Lattice constant a: theory against experiment

zircon ErVO4. Calculations give 7.065 Å with PBE0, 7.059 Å with DFT-r2SCAN and 6.974 Å with DFT (LDA). Measurements give 7.096 Å (powder) and 7.098 Å (diffraction).

MgLa4Co (F-43m). Calculations give 14.18 Å with DFT-r2SCAN and 14.21 Å with DFT-PBE. Measurements give 14.284 Å (X-ray diffraction).

Ba2H3Br (P-3m1). Calculations give 4.447 Å with DFT-HSE06 and 4.457 Å with DFT-r2SCAN. In the lab it is 4.449 Å (single crystal, single-crystal X-ray diffraction).

Nd2SbO2 (I4/mmm). Calculations give 3.966 Å with DFT-PBE. Measurements give 3.965 Å (single crystal, 293 K, single-crystal X-ray diffraction).

TlBiSe2 (R-3m). Calculations give 4.317 Å with DFT-PBE, 4.277 Å with DFT-r2SCAN and 4.24 Å with DFT-PBEsol. Measurements give 4.24 Å (rhombohedral, hexagonal axes) and 4.25 Å (X-ray diffraction).

FePt2Ni (P4/mmm). Calculations give 3.864 Å with DFT-PBE, 3.81 Å with DFT-PBEsol and 3.857 Å with DFT-r2SCAN. Experiment gives 3.871 Å (ferronickelplatinum).

MgPSe3 (R-3). Calculations give 6.373 Å with r2SCAN+D3(BJ) and 6.372 Å with HSE06+D3. Measurements give 6.392 Å (295 K, powder X-ray diffraction), 6.404 Å (diffraction) and 6.4 Å.

XeF2 (I4/mmm). Calculations give 4.393 Å with HSE06+D3. In the lab it is 4.32 Å (body-centered tetragonal), 4.315 Å (diffraction) and 4.219 Å (single crystal, 100 K, single-crystal X-ray diffraction).

sphalerite (ZnS). Calculations give 5.304 Å with DFT (LDA). Experiment gives 5.41 Å (cubic (c-ZnS)).

GdB4 (P4/mbm). Calculations give 7.091 Å with DFT-PBEsol. In the lab it is 7.12 Å (tetragonal, UB4 type, X-ray diffraction), 7.145 Å (UB4 type), 7.144 Å (295 K, powder XRD) and 7.13 Å.

LaNi3 (R-3m). Calculations give 4.966 Å with DFT-PBEsol. In the lab it is 5.084 Å.

vacancy-ordered double perovskite Cs2MoCl6 (Fm-3m). Calculations give 10.61 Å with DFT-PBE. In the lab it is 10.212 Å (single crystal, 293 K, single-crystal X-ray diffraction).

ZnSnSb2 (I-42d). Calculations give 6.311 Å with DFT-r2SCAN, 6.22 Å with DFT (LDA) and 6.315 Å with PBE0. In the lab it is 6.273 Å (chalcopyrite, 298 K), 6.284 Å (295 K, powder XRD) and 6.28 Å (chalcopyrite).

FeZr2 (I4/mcm). Calculations give 6.224 Å with DFT-r2SCAN and 6.177 Å with DFT-PBEsol. In the lab it is 6.369 Å (powder X-ray diffraction).

NaAsF6 (R-3). Calculations give 5.071 Å with DFT-r2SCAN and 5.381 Å with DFT-PBEsol. Measurements give 5.336 Å (powder XRD).

tau-boride Tm2Ni21B6. Calculations give 10.63 Å with DFT-PBE. In the lab it is 10.643 Å (298 K) and 10.633 Å (diffraction).